1. Cs2F6NaNb (Fm-3m): r²SCAN E_f -3.07 eV atom⁻¹
2. GaGdPd (Pnma): PBE E_f -0.87 eV atom⁻¹
3. hexagonal Cl3CsMg (P63/mmc): r2SCAN0 E_f -2.31 eV atom⁻¹
4. BeF4Fe2O4S (Amm2), start: r²SCAN: DFT (r2SCAN) starting DFT (r2SCAN) gap for G0W0 1.16 eV
5. Be2Ga2Te5 (C2): r²SCAN E_f -0.42 eV atom⁻¹
6. Al2EuGa2 (I4/mmm): r²SCAN bulk elastic modulus 66 GPa
7. vacancy-ordered double perovskite Cl6K2Pd (Fm-3m): G0W0 from r2SCAN (with r2SCAN's spin-orbit coupling added) calculated minimum direct band gap (G0W0+SOC) 3.30 eV, calculated G₀W₀+SOC gap difference Eg(direct) − Eg(fundamental) 0.04 eV
8. Ac2LiO6Ta (P21/m): r²SCAN E_f -3.31 eV atom⁻¹
9. LuNaSe2 (R-3m): r²SCAN decomposition energy for Se(s) loss 3.87 eV per Se atom, weight loss as selenium in the first decomposition step 44.4 %
10. K2NaGaP2 (Ibam): rev-vdW-DF2 mean atomic volume 25.2 Å³ per atom; vs measured: volume 25.56 Å³/atom (diffraction)
11. MgNaP2Ru2 (P4mm): r²SCAN calculated band gap 0.00 eV
12. Cl7H4O2P3 (P1): r2SCAN+D4 E_f -0.85 eV atom⁻¹
13. AgAs2LiMn2 (P4222): r²SCAN E_f -0.44 eV atom⁻¹
14. HgO (Ibca): r2SCAN+D4 mean atomic volume 17.1 Å³ per atom; vs measured: HgO (Imm2): volume 16.13 Å³/atom (diffraction)
15. CTi2 (P-3m1): r²SCAN E_f -0.70 eV atom⁻¹
16. F2OTh (Pm): r²SCAN ρ 7.65 g cm⁻³, signed distance to the hull of all other phases (positive above) 68 meV/atom, crystal binding energy relative to isolated atoms 6.92 eV atom⁻¹; vs measured: F2OTh (phase not stated): density 9.1 g/cm³